DFT results

compound, space group, theory, result, observed
TlCu₂O₂, "Imma, #74", HSE06+D3, average volume per atom 14.5 Å3/atom, volume = 14.99 Å³/atom (diffraction)
Ba₂PdH₆, "Cmce, #64", DD-r²SCANH with spin-orbit coupling, calculated band gap 2.83 eV, -